First-principles data

Formula, Space group, Case, experimental value, Functional, Remark, Result
C49-titanium disilicide, -, -2% biaxial strain in the (100) plane, -, hybrid DFT (HSE06), -, lowest zone-center optical phonon frequency (negative if imaginary) 197.9 cm-1
ScZr2Al, P4/mmm, -, -, DFT (r2SCAN), -, lowest zone-center optical phonon frequency (negative if imaginary) 163.6 cm-1; ab-plane electron-phonon resistivity at 300 K 61.70 μΩ·cm; 300 K lattice-scattering resistivity along c 46.60 μΩ·cm; electron-phonon coupling constant λ 0.715; 300 K electron mean free path 3.188 nm
Li2YScSe2S2, #10, -, -, EV93, -, direction-averaged hole mass m_h (harmonic mean) 0.634 m_e
theta-aluminum oxide, -, -0.5% uniaxial strain along [010], unstrained Al2O3 (C2/m): volume = 9.37 Å³/atom (diffraction), rigid-ion Morse (force field), -, V/N 9 Å3/atom
Al2AsSb, #156, -, -, DFT (LDA), doubtful: the gap is so narrow that the bands may be inverted, conduction-band effective mass 0.09 m_e
Hg4Se3Te, R3m, -, -, Stillinger-Weber (force field), without LO-TO splitting, highest phonon wavenumber at q = 0 (without LO–TO splitting) 212 cm-1
Au2S (gold(I) sulfide), #224, +1.6% uniaxial strain along [111], -, hybrid DFT (HSE06), -, calculated VBM–CBM gap 3.0 eV
MgZn3Se3Te, #156, -, -, DFT-PBEsol, -, V/N 25 Å3/atom
Nb2RuNi, P4/mmm, -, -, DFT-PBEsol, without LO-TO splitting, highest phonon wavenumber at q = 0 (without LO–TO splitting) 258 cm-1
Ba6S5Te, #12, -, -, DFT (r2SCAN), -, lowest zone-center optical phonon frequency (negative if imaginary) 61.86 cm-1
TaCo2B2, #139, -, -, DFT-PBEsol, -, bulk elastic modulus 317 GPa
vacancy-ordered double perovskite cesium tellurium iodide, -, -, -, DFT (LDA), -, V/N 41 Å3/atom